Calculated properties

## Cs2KLiTe2 in Ibam
r2SCAN+rVV10 results
electron effective mass along a: 0.25 mₑ
electron effective mass along b: 0.28 mₑ
m_e* along c: 0.32 mₑ

## monoclinic Ba₃TiNb₄O₁₅ in Pc
r2SCAN meta-GGA results
average volume per atom: 13.9 Å³/atom

## orthorhombic SrRhCd₂ in Cmcm
r2SCAN meta-GGA results
V_zz(Sr): 5.48 ×10²¹ V/m²
asymmetry parameter η of the Sr EFG tensor: 0.73
absolute value of the nuclear quadrupole coupling constant of strontium: 40.4 MHz
max. NQR freq. (Sr): 6.44 MHz
V_zz(Rh): 3.13 ×10²¹ V/m²
asymmetry parameter η of the Rh EFG tensor: 0.14

## orthorhombic K₂Li₂SnTe₄ in Fmm2
r2SCAN+rVV10 results
calculated E_g^dir: 1.48 eV
calculated energy gap including spin-orbit interaction: 1.17 eV

## cubic PdP₄F₁₂ in I4̄3m
r2SCAN+rVV10 shifted to the HSE06 gap results
threshold energy for direct absorption of 10 per micrometer: 6.00 eV
α_direct at λ = 589 nm: 0.00 per μm
η_max of an ideal 0.5 μm thick solar cell (direct transitions only): 0.0 %

## tetragonal Cd₆FeO₈ in I4/mmm
HSE06 hybrid DFT results
calculated E_g^dir: 1.37 eV

## monoclinic C₁₈H₈N₂ in P2₁/c
r2SCAN+rVV10 results
elastic constant C44: 24.3 GPa
elastic constant C55: 5.5 GPa
elastic constant C66: 5.0 GPa
elastic constant C15: 0.8 GPa
elastic constant C25: 3.0 GPa
elastic constant C35: 4.7 GPa

## orthorhombic Sr₂CrN₃ in Cmcm
r2SCAN meta-GGA results
average volume per atom: 16.3 Å³/atom
experiment: Sr2CrN3 (P-1): volume = 15.60 Å³/atom (173 K, diffraction)

## tetragonal SrLa₅Zn₄ in P4/mmm
r2SCAN meta-GGA results
La 5d PDOS per atom integrated over occupied states: 2.6
DOS-weighted average of E − E_F over occupied La 5d states: -1.41 eV
La 4f PDOS per atom integrated over occupied states: 0.1
DOS-weighted average of E − E_F over occupied La 4f states: -0.91 eV
Zn 3d PDOS per atom integrated over occupied states: 9.9
DOS-weighted average of E − E_F over occupied Zn 3d states: -7.17 eV

## YNiC in P42/mmc
r2SCAN meta-GGA results
ρλ along the worst axis: 150 ×10⁻¹⁶ Ω m²

## cubic Sr₆Si₂NBr in Fm3̄m
r2SCAN + SOC results
depth of the split-off band below the valence-band maximum: 0.045 eV
valence-band spin splitting: 0.00 meV
valence-band spin-splitting constant: 0.00 eV Å
energy separation of the spin-split conduction bands: 0.00 meV
conduction-band spin-splitting constant α: 0.00 eV Å

## tetragonal Rb₂BaPa₂O₇ in I4/mmm
HSE06 hybrid DFT results
calculated band gap: 4.98 eV